DFT results

We ran PET-OMat-S (machine-learned potential) on TiNb2CN2 (No. 38) and found that its formation energy per atom is -0.92 eV per atom. We ran r2SCAN on WAl (No. 123) and found that its average volume per atom is 15.3 Å³/atom. We ran MACE-MPA-0 (machine-learned potential) on AgBSiO4 (No. 82) (remark: without LO-TO splitting) and found that its top zone-centre optical mode is 1015 cm^-1. When Na2LiAu3C6 (R32) is calculated with PBEsol, the formation energy per atom is 0.34 eV per atom. We ran HSE06 on TaRhAu2 (P4/mmm) and found that its density of states within about 0.2 eV of the Fermi energy is 0.847 states/eV per atom and its ⟨vF⟩ is 3.421 10⁵ m/s. We ran mBEEF on K2PBr5 (I4mm) and found that its average volume per atom is 34.5 Å³/atom. We ran LDA on calcium telluride (No. 194) (+0.5% uniaxial strain along [1-100]) and found that its average volume per atom is 30.4 Å³/atom. When unstrained CaTe (Fm-3m) is measured, the volume is 31.93 Å³/atom (diffraction). We ran HSEsol on Hf4ZrN4 (No. 87) and found that its average volume per atom is 12.7 Å³/atom. When ScRhZn4 (No. 216) (+2.4% uniaxial strain along [001]) is calculated with HSE06, the computed E_gap is 0.43 eV. We ran r2SCAN on TaWMo2 (No. 65) and found that its electrical resistivity at 300 K is 4.7 μΩ-cm. We ran PET-OMat-S (machine-learned potential) on Ba2TaMnO6 (No. 225) (remark: not the ground state; without LO-TO splitting) and found that its top zone-centre optical mode is 769 cm^-1. When Mg2ZnO3 (No. 129) (+3% uniaxial strain along [100]) is calculated with HSE06, the computed E_gap is 4.11 eV. When AuAg4 (No. 87) (at 5 GPa) is calculated with PET-OMat-S (machine-learned potential), the average volume per atom is 17.0 Å³/atom. We ran HISS on TiNbCN (No. 11) and found that its density of states within about 0.2 eV of the Fermi energy is 0.252 states/eV per atom. We ran PET-MAD-S 1.6 (machine-learned potential) on 211 MAX phase vanadium aluminum carbide and found that its lowest zone-center optical phonon frequency (negative if imaginary) is 107.5 cm^-1. When Ta3NbAs4O4 (No. 1) is calculated with r2SCAN, the density of states within about 0.4 eV of the Fermi energy is 0.336 states/eV per atom.